First-principles data

Formula	Space group	System	Functional	Remark	Result	lab value
ordered Hf₀.₄Ti₀.₆N	R-3m	+0.8% uniaxial strain along [0001]	DFT-PBE	-	DOS near EF (about ±0.2 eV) 0.376 states/eV per atom	-
CuSrSb	P6₃/mmc	-	DFT-PBE	-	DOS near EF (about ±0.2 eV) 0.071 states/eV per atom	-
CaC₂	P-1	started as P-1 (form 2)	DFT-PBEsol	-	mean atomic volume 15.8 Å³ per atom	CaC2 (Pn-3m): volume 15.68 Å³/atom (diffraction)
SnS₂	I-42d	-	DFT (LDA)	-	GH 13.53 GPa; VRH Young's modulus 34.05 GPa; relative energy E_rel (reference: Fd-3m structure) 110.6 meV atom⁻¹; VRH Poisson's ratio 0.259; longitudinal sound speed in the polycrystalline material 3.206 km s⁻¹	-
ReWS₃Te	-	ultrathin sheet	DFT-PBEsol	doubtful	work function 4.38 eV	-
GaCuS₂	P6₃/mmc	-	DFT-PBEsol	-	directional harmonic mean hole mass ⟨1/mh*⟩⁻¹ 0.597 m₀	GaCuS2 (chalcopyrite, I-42d): hole mass 0.69 m_e
Bi₃Tl₂LiSe₆	C2/m	+1.5% biaxial strain in the (010) plane	PET-OMat-S (machine-learned potential)	-	mean atomic volume 29.5 Å³ per atom	-
FeMgBaH₆	F-43m	-	SevenNet-0 (machine-learned potential)	-	mean atomic volume 10.8 Å³ per atom	-